Computed values

| crystal | space group | system | theory | result | experiment |
|---|---|---|---|---|---|
| La3Co | Pnma | - | DFT (r2SCAN) | energy of formation -0.02 eV per atom | - |
| scandium molybdate | Pbcn | point defect Co_i | r²SCAN, against HSE06's band edges | defect's donor level, below the conduction-band bottom 0.55 eV; defect's acceptor level, above the valence-band top 5.07 eV; defect's deepest level, from the nearer band edge 1.55 eV | - |
| calcium hexaborate | P21/c | - | DFT (r2SCAN) | energy of formation -2.73 eV per atom | - |
| β-BFO | - | - | r²SCAN+rVV10 | density 8.78 g/cm³; energy above competing phases 16 meV/atom; cohesive energy 4.73 eV/atom | BiFeO3 (R3c): density = 8.31 g/cm³ (polycrystal, pycnometer) |
| zircon-type yttrium arsenate | I41/amd | - | DFT (r2SCAN) | energy of formation -2.62 eV per atom | - |
| manganese trifluoride | R-3c | - | DFT (r2SCAN) | volume 13.5 Å³ per atom | MnF3 (C2/c): volume = 12.55 Å³/atom (diffraction) |
| NiSb2O4 | P42/mbc | - | DFT (r2SCAN) | elongation of the equilibrium shape 2.078; flatness of the equilibrium shape 1; share of the equilibrium shape on its main form of face 65 %; mean surface energy of the equilibrium shape 0.45 J/m²; formation energy of a 5 nm particle -1.301 eV per atom; sphericity of the equilibrium shape 0.84 | - |
| In2AlSb3 | I-4m2 | (116) surface | band alignment in G0W0 (on r²SCAN's bands) | ionisation energy by G0W0 5.35 eV; electron affinity by G0W0 at the most stable face 4.39 eV | - |